Computed values

hexagonal NbSi2 was studied in revTPSS, where its ΔHf equals -0.71 eV/atom. Experiment gives it a formation enthalpy of -138.1 kJ/mol (hexagonal, 298 K).

Within DFT (LDA), pseudobrookite-type Ti2MgO5 is found to have a computed smallest valence-to-conduction band separation at the same k-point of 2.87 eV. As measured, Ti2MgO5 (Cmcm) has a band gap of 3.4 eV (pseudobrookite).

post-perovskite IrCaO3 was studied in rVV10, where its ΔHf equals -1.92 eV/atom.

hcp Zr was studied in SCAN, where its K0 equals 95 GPa. When Zr (P63/mmc) is measured, the bulk modulus is 89.8 GPa (hcp, polycrystal, 298 K).

Within DFT-HSE06, SnMn3 (P63/mmc) is found to have a Mn spin magnetic moment ms of 4.38 μ_B. In the lab, SnMn3 (P63/mmc) shows an ordered moment of 3 μB (hexagonal, AB-stacked breathing kagome, for Mn, neutron diffraction).

NiTi austenite was studied in PBE+D3, where its lattice constant a equals 2.970 Å. In experiments on it, a = 3.01 Å (B2, approximate value, 50 at.% Ni).

Within r²SCAN+rVV10, corrected for spin-orbit coupling, orthorhombic Ta2CaO6 is found to have a computed VBM–CBM gap of 4.10 eV. When Ta2CaO6 (phase not stated) is measured, the band gap is 4.0 eV.

Within vdW-DF3-opt2, FeBr2 (P-3m1) is found to have a volume per atom of 23.8 Å³/atom. As measured, FeBr2 (P-3m1) has a volume of 25.63 Å³/atom (293 K, diffraction).

Within r²SCANh, KOH (P21/c) is found to have a lattice constant a of 5.607 Å, a unit cell dimension b of 3.958 Å, a length of lattice vector c of 7.827 Å and a β angle of 110.89 deg. When it is measured, a = 5.947 Å (77 K, neutron powder diffraction, on the paper's own axes).

MoVO5 (P4/n) was studied in r²SCAN+rVV10, where its cohesive energy equals 5.94 eV/atom.

Within r²SCAN+rVV10, dwornikite (NiSO4·H2O) is found to have a K0 of 74 GPa. In the lab, NiSO4·H2O (C2/c) shows a bulk modulus of 60 GPa (monoclinic kieserite type (alpha), high-pressure crystallography).

Within RPBE, type-I clathrate Au3Ba4Ge20 is found to have a ΔHf of -0.31 eV/atom.

Li2SO4·H2O (P21) was studied in DFT-HSE06 (remark: of the electrons alone, at long wavelengths), where its optical refractive index equals 1.46 and its double refraction equals 0.0274. In experiments on it, the refractive index is 1.488 (at 589 nm, greatest principal value) and the size of the birefringence is 0.024 (single crystal, at 1064 nm).

A15 IrCr3 was studied in DFT-PBE, where its ΔHf equals -0.07 eV/atom.

half-Heusler ZnLiP (single point on the r2SCAN geometry) was studied in G0W0 and the Wannier-Mott model, for the lowest exciton, which may be dark or indirect (remark: estimated for the indirect exciton, with the direct one at 2.63 eV, and with the binding by the Wannier–Mott model), where its computed optical energy gap equals 2.06 eV. In the lab, it shows a band gap of 2.04 eV (direct).

CrF3 (R-3c) was studied in r²SCAN0, where its computed VBM–CBM gap equals 7.01 eV.

V2FeO4 (Fd-3m) was studied in AM05, where its lattice constant a equals 8.294 Å. Measurements on V2FeO4 (Fd-3m) find a = 8.453 Å (coulsonite).

SnZr2C MAX phase was studied in DFT-PBE, where its aggregate shear modulus equals 80.8 GPa, its tensile modulus (isotropic) equals 201 GPa, its isotropic Poisson ratio ν equals 0.240, its stiffness matrix element C11 equals 227 GPa, its stiffness matrix element C12 equals 63.2 GPa and its stiffness matrix element C13 equals 88.0 GPa. Experimentally, SnZr2C (P63/mmc) has a Young's modulus of 178 GPa (211 MAX phase).

Within PBE0, AgIO3 (Pca21) (on the r2SCAN+rVV10 structure) is found to have a computed smallest valence-to-conduction band separation at the same k-point of 4.64 eV. Experimentally, it has a band gap of 3.4 eV (approximate value).

NaSi3BO8 (P-1) was studied in AM05, where its lattice constant a equals 6.864 Å, its unit cell dimension b equals 7.268 Å, its length of lattice vector c equals 7.509 Å, its α equals 114.75 deg, its β angle equals 100.94 deg and its γ equals 106.90 deg. Measurements on NaSi3BO8 (P-1) find a = 7.839, b = 12.373, c = 6.807 Å (triclinic feldspar, B ordered in T1o, single crystal, 300 K, C-1 setting, single-crystal X-ray diffraction, on the paper's own axes).

Rb2AgVS4 (Fddd) was studied in vdW-DF2, where its ΔHf equals -1.13 eV/atom.

Within RPBE, Be4B (P4/nmm) is found to have an aggregate shear modulus of 145 GPa, a tensile modulus (isotropic) of 320 GPa, an isotropic Poisson ratio ν of 0.101, a stiffness matrix element C11 of 357 GPa, a stiffness matrix element C12 of -11.3 GPa and a stiffness matrix element C13 of 53.5 GPa. Measurements on it find a shear modulus of 135 GPa (ceramic, contains BeO and BeB2 impurities, some porosity) and a Poisson's ratio of 0.094 (ceramic, 1.5% voids).

AlV4S8 (F-43m) was studied in optB86b-vdW, where its ΔHf equals -1.09 eV/atom.

Within revTPSS, WB4 (P63/mmc) is found to have a lattice constant a of 2.930 Å and a length of lattice vector c of 10.970 Å.